PBEsol+DMFT predicts that Ir$_2$Co$_8$CuNi (C2, No. 5) has a highest long-lived on-site d-electron moment in the paramagnetic (PM) phase of 0.795 μB, a largest instantaneous d-shell moment m$_{inst}$ of 1.633 μB and a m*/m$_{band}$ of 1.998.

HSE06 hybrid DFT predicts that K$_2$MnGeF$_6$ (R$\bar{3}$, No. 148) (biaxially strained by -1% in the (0001) plane) has an a of 6.048 Å, a cell parameter along the c axis of 14.91 Å, a mass density of 3.373 g/cm3, a mean nearest-neighbour (NN) spacing of 2.242 Å, a d$_{min}$(F–first shell) of 2.114 Å and a longest F–X distance (X = first-shell neighbor) of 2.221 Å.

r2SCAN meta-GGA predicts that ordered YAl$_{0.75}$Ga$_{0.25}$O$_3$ (P$\bar{1}$, No. 2) has an enthalpy of formation of -3.53 eV atom⁻¹.

EAM (force field) predicts that Co5Cu (P-6m2) has a wavenumber of the lowest-lying optical phonon at the Brillouin zone centre (negative if imaginary) of 66.24 cm^-1.

SevenNet-l3i5 (machine-learned potential) gives Al$_2$Cr$_2$C$_3$ (C2/m, No. 12) a volume of 10.2 Å^3/atom.

r2SCAN meta-GGA gives ordered Zr$_{0.5}$Ti$_{0.5}$TaN$_2$ (Pmm2, No. 25) an a of 3.006 Å, a cell length b of 5.461 Å, a cell parameter along the c axis of 5.232 Å, a mass density of 10.77 g/cm3, a mean nearest-neighbour (NN) spacing of 2.184 Å and a d$_{min}$(Ti–first shell) of 2.193 Å.

rVV10 predicts that C$_6$H$_4$ClNO (P2$_1$, No. 4) (biaxially strained by -2% in the (100) plane) has a directional harmonic mean hole mass ⟨1/m$_h$*⟩⁻¹ of 2.010 m_0, an E$_{strain}$ of 0.593 meV/atom and an average in-plane normal stress (+ tensile, − compressive) of -0.462 GPa.

SCAN+rVV10 predicts that Ag3HfF7 (Cm) has a m$_e$* of 0.66 m_0.

vdW-DF2 gives AgBGeS4 (I-4) a median photon energy hν for optical transitions of 4.354 eV.

SevenNet-0 (machine-learned potential) predicts that Ca2InGaN2 (P4mm) has an elastic stiffness constant C$_{44}$ of 25.24 GPa, a Poisson's ratio (Voigt–Reuss–Hill average) of 0.300, an isotropic aggregate V$_P$ of 4.677 km/s, an isotropic aggregate V$_S$ of 2.502 km/s and a Debye characteristic temperature from elastic data of 320.4 K.

vdW-DF2 predicts that O (I4/mmm, No. 139) has a volume of 11.5 Å^3/atom.

r2SCAN+rVV10 gives GaB2N2As (Fmm2) a directional harmonic mean hole mass ⟨1/m$_h$*⟩⁻¹ of 0.858 m_0.

r2SCAN meta-GGA predicts that Mn$_4$GeC$_2$As (P$\bar{6}$m2, No. 187) has a mass density of 7.115 g/cm3, a mean nearest-neighbour (NN) spacing of 2.152 Å, an a of 3.013 Å, a cell parameter along the c axis of 11.62 Å and a mean distance between the manganese site and the 3 closest atoms of 2.016 Å.

mBJ predicts that Na$_2$H$_2$Te (C2/c, No. 15) (remark: doubtful) has a directional harmonic mean hole mass ⟨1/m$_h$*⟩⁻¹ of 1.820 m_0.

HSE06 hybrid DFT predicts that NiCrSb$_2$ (P6$_3$/mmc, No. 194) (remark: not the ground state) has an elastic stiffness constant C$_{13}$ of 56.97 GPa, an elastic stiffness constant C$_{33}$ of 107.1 GPa, an elastic stiffness constant C$_{44}$ of 23.17 GPa, a largest atomic spin magnetic moment of 4.156 μB, a Poisson's ratio (Voigt–Reuss–Hill average) of 0.360 and an isotropic aggregate V$_P$ of 3.814 km/s.

mBEEF gives double perovskite Ba₂FeMoO₆ (Fm3̄m, No. 225) a volume of 13.2 Å^3/atom. Experiment gives it a volume of 13.13 Å³/atom (diffraction).